NaGe2N3 (space group No. 36), -2.25% axial strain along [010] at fixed cross-section; GGA-PBE; static dielectric constant 10
Ni3CdCs4F12 (space group No. 166), +1.2% isotropic strain within the (0001) plane; r²SCAN; strain component in the direction normal to (0001) -0.866 %
MnPt2Se3 (space group No. 164); LDA; volumetric mass density 10.20 g cm⁻³; ⟨d_NN⟩ 2.487 Å; a-axis length 7.504 Å; c-axis lattice parameter 4.554 Å; mean distance between the manganese site and the 6 closest atoms 2.681 Å
HgAgH3 (space group No. 221); GGA-PBEsol; density of states within about 0.2 eV of the Fermi energy 0.204 states/eV per atom; C11 86.72 GPa; C12 63.75 GPa; C44 -25.89 GPa
TiYRbO4 (space group No. 107); MACE-MPA-0 (machine-learned potential); V/N 16 Å^3/atom
In5P2As3 (space group No. 44); PET-MAD-S 1.6+D3(BJ) (machine-learned potential); Hill-averaged shear modulus G_H 26.08 GPa; Hill-averaged Young's modulus 68.50 GPa; Poisson's ratio (Voigt–Reuss–Hill average) 0.313; Vickers hardness H_V from an empirical formula 3.939 GPa; longitudinal acoustic velocity (polycrystalline average) 4.248 km s⁻¹; S-wave velocity of the polycrystalline material 2.216 km s⁻¹
TlMg2Li (space group No. 225); GGA-PBE; V/N 21 Å^3/atom [experiment: volume 19.97 Å³/atom (diffraction)]
KCuWCl6 (space group F-43m); GGA-PBEsol; volumetric mass density 3.915 g cm⁻³; ⟨d_NN⟩ 2.553 Å; a-axis length 9.461 Å; mean distance between the copper site and the 12 closest atoms 3.345 Å